Simulation summary

Ti3VCo4 in P4/mmm, no. 123 by v2-sregTM -> magnetic moment per atom 0.59 μ_B/atom
Sc3MnAl3Si2 in P-62m, (10-10) surface, 11.4 Å film by r²SCAN (remark: not the ground state) -> magnetic moment per atom 0.31 μ_B/atom
RbMnSe2 in I-4m2, (100) surface, 7.9 Å film by DFT-LDA -> magnetic moment per atom 0.96 μ_B/atom
CaFe3O4 in Pm-3m, no. 221 by AM05 -> magnetic moment per atom 1.50 μ_B/atom
Cs2MnBr6, thin (111)-oriented layer, approximately 12 Å thick, indexed in the ordered unit cell, with Rb on the outermost Cs sites by GGA-PBEsol -> magnetic moment per atom 0.33 μ_B/atom
Pu2Pd2In (100) surface in P4/mbm, no. 127, t_film = 11.1 Å by PBEsol+SOC (remark: not the ground state) -> magnetic moment per atom 2.00 μ_B/atom
Ni3Fe in P4/nmm by r²SCAN -> magnetic moment per atom 1.22 μ_B/atom [experiment: Ni3Fe (Pm-3m): saturation moment per atom = 1.183 μB (magnetic induction)]
LaCo2AsN in Cmcm, (100) surface, 5.6 Å film by r2SCAN+rVV10 -> magnetic moment per atom 0.46 μ_B/atom
CoPt3Ni2 (010) surface in Cmmm, no. 65, t_film = 17.0 Å by WC -> magnetic moment per atom 0.74 μ_B/atom
Fe3Pd5 (110) surface in P4/mmm, no. 123, t_film = 7.6 Å by GGA-PBEsol -> magnetic moment per atom 1.38 μ_B/atom
Ni3In (10-10) surface in P63/mmc, no. 194, t_film = 9.1 Å by HSE -> magnetic moment per atom 0.47 μ_B/atom
FePd3Cu in Cmcm, no. 63 by HSE -> magnetic moment per atom 0.87 μ_B/atom
SrTiNiAs2 (100) surface in I-4m2, no. 119, t_film = 5.9 Å by HSE -> magnetic moment per atom 0.25 μ_B/atom
FeNiZn2 in P4/mmm, no. 123 by GGA-PBEsol -> magnetic moment per atom 0.55 μ_B/atom
Ti3In2 in R-3m by r2SCAN-L -> magnetic moment per atom 0.32 μ_B/atom
MnIr4 in I4/m, no. 87 by r2SCAN+SOC (remark: not the ground state) -> magnetic moment per atom 0.68 μ_B/atom